DFT results

With r2SCAN+rVV10, we obtain for TmTe (thulium monotelluride) (Fm-3m, No. 225) a cell volume per atom of 27 Å³/atom. In the lab, it shows a volume of 27.57 Å³/atom (diffraction).

Calculations on TmMgAgAs2 (P3m1, No. 156) with r2SCAN+rVV10 yield a cell volume per atom of 21 Å³/atom.

With r2SCAN meta-GGA, we obtain for B20 MnSi (P213) a cell volume per atom of 12 Å³/atom. Experiment gives it a volume of 11.82 Å³/atom (diffraction).

Calculations on MgGa2Te2Se2 (C2, No. 5) with r2SCAN+rVV10 yield a cell volume per atom of 29 Å³/atom.